DFT results

Measurements on LiSrB3S6 (Cc) find a volume of 20.75 Å³/atom (diffraction).
Q: What does r2SCAN give for LiSrB3S6 (Cc)?
A: The volume per atom is 21 Å^3/atom.

Task: estimate the r2SCAN+rVV10 result for ZnIn2SeS2 (P3m1).
Answer: volume per atom 25 Å^3/atom

Task: estimate the r2SCAN+U result for Li2CoCrO4 (P2/m).
Answer: volume per atom 8 Å^3/atom

Task: estimate the PBE result for TaNiPt2 (I4/mmm).
Answer: volume per atom 15 Å^3/atom

Q: What does r2SCAN give for MgPt4Ga4 (R-3m)?
A: The volume per atom is 16 Å^3/atom.

Q: What does r2SCAN+D4 give for AsSeCl (P21/c)?
A: The volume per atom is 27 Å^3/atom.

Q: What does PBE give for Y3H4O2 (I4/mmm)?
A: The volume per atom is 13 Å^3/atom.

In the lab, PdH (Fm-3m) shows a volume of 8.52 Å³/atom (diffraction).
Task: estimate the r2SCAN result for PdH (palladium hydride) (Fm-3m).
Answer: volume per atom 9 Å^3/atom

Task: estimate the r2SCAN+rVV10 result for SnTaO3F (Cc).
Answer: volume per atom 14 Å^3/atom

Q: What does r2SCAN+rVV10 give for TaO2I (Cm)?
A: The volume per atom is 20 Å^3/atom.

Q: What does r2SCAN give for RbP4N7 (Pnma)?
A: The volume per atom is 12 Å^3/atom.

Task: estimate the r2SCAN result for Li7Zn5Ge3 (P3m1).
Answer: volume per atom 14 Å^3/atom